CO2 (Pa-3) by r2SCAN+D3(BJ) => lowest zone-center optical phonon frequency (negative if imaginary) 73.44 cm^-1
tetragonal Fe2CoGe (P4/mmm), +1% biaxial strain in the (100) plane by r²SCAN (remark: without LO-TO splitting) => maximum zone-center phonon frequency (no LO-TO splitting) 277 cm^-1
InAl3N4 (R3m) by HSE06 => theoretical Eg 2.46 eV
orthorhombic ordered Cs0.75K0.25H (Cmmm) by HSE06 => volume 30.4 A^3/atom
Ba3Bi2O5Se (P4/mmm) by WC (remark: doubtful: it includes the strain energy of another functional's geometry) => ΔEf -1.88 eV atom⁻¹
trigonal Zr3SSe5 (P31m) by rev-vdW-DF2 => volume 25.0 A^3/atom
TiSn2Se6 (C2/m) by SCAN+rVV10 => ΔEf -0.61 eV atom⁻¹
CaF2-type NiSi2 by r²SCAN (remark: without LO-TO splitting) => maximum zone-center phonon frequency (no LO-TO splitting) 334 cm^-1
rhombohedral Li2ZrI6 (R-3) by rev-vdW-DF2 => harmonic average of the effective mass of holes over crystal directions 0.755 m_0
inverse Heusler Mn2RuSn (F-43m) by SevenNet-l3i5 (machine-learned potential) (remark: without LO-TO splitting) => maximum zone-center phonon frequency (no LO-TO splitting) 210 cm^-1
HfMoSi (P-62m) by PET-OMAD-S (machine-learned potential) (remark: without LO-TO splitting) => maximum zone-center phonon frequency (no LO-TO splitting) 412 cm^-1
orthorhombic MoCu3 (Pmmm) by PBEsol => lowest zone-center optical phonon frequency (negative if imaginary) 93.89 cm^-1
orthorhombic In3AlAs2Sb2 (Pmm2) by evGW0@r2SCAN => theoretical Eg 0.56 eV
tetragonal AgGaSi5 (P4/mmm) by MACE-MPA-0 (machine-learned potential) => volume 17.3 A^3/atom
KBrCl2 (R-3m) by PBEsol => εs 13.9
RbLiSO4 (F-43m) by PBEsol => volume 16.4 A^3/atom [expt.: RbLiSO4 (P21/c): volume = 15.01 Å³/atom (diffraction)]
Sn3GeO8 (P-4m2), at 5 GPa by PBEsol => lowest zone-center optical phonon frequency (negative if imaginary) 47.55 cm^-1, direction-averaged optical dielectric constant 4.135, directionally averaged long-wavelength refractive index 2.034, Δn (ne − no) 0.013
monoclinic VNi5 (C2/m), +0.5% uniaxial strain along [001] by PBEsol (remark: without LO-TO splitting) => maximum zone-center phonon frequency (no LO-TO splitting) 284 cm^-1
Sc2SbTe (R3m) by r²SCAN => volume 25.8 A^3/atom
tetragonal LaPtGe3 (I4mm), +3% uniaxial strain along [001], other dimensions held by r²SCAN => lowest zone-center optical phonon frequency (negative if imaginary) 71.63 cm^-1
orthorhombic Sr2OBr2 (Ibam) by PBEsol => εs 10.3
triclinic AgMnInS3 (P1), +2% biaxial strain in the (001) plane by r²SCAN => total magnetic moment per atom 0.00 μB/atom
rhombohedral CGe2Si2 (R3m) by r2SCAN-L => theoretical Eg 0.00 eV
trigonal SrMgAg2In2 (P-3m1), +1.5% shear strain between [1-100] and [0001] by PBEsol => lowest zone-center optical phonon frequency (negative if imaginary) 51.48 cm^-1
TaVSi2As2 (P4mm) by AM05 => DOS near EF (about ±0.2 eV) 0.258 states/eV per atom
tetragonal ScPt2Zn (I4/mmm) by PET-MAD-S 1.6 (machine-learned potential) => elastic stiffness constant C44 71.37 GPa, νH 0.333, polycrystalline longitudinal sound velocity 4.262 km s⁻¹, aggregate shear-wave velocity VS 2.132 km s⁻¹, Debye temperature from elastic wave velocities 284.5 K
monoclinic ordered Rb0.75K0.25I2 (Cm) by HSE06 (remark: doubtful: it includes the strain energy of another functional's geometry) => ΔEf -1.17 eV atom⁻¹
cubic KRbTe (F-43m) by r2SCAN+rVV10 => average electron effective mass 0.31 m_0
monoclinic W4Se3STe4 (Pm) by rVV10 => theoretical Eg 0.50 eV
hexagonal CuAg (P-6m2) by HSE06 => volume 15.1 A^3/atom
CrWSb4 (I422) by PBEsol+SOC => total magnetic moment per atom 0.41 μB/atom
K3Cu2AgC6 (C2/m) by LC-ωPBE => theoretical Eg 7.72 eV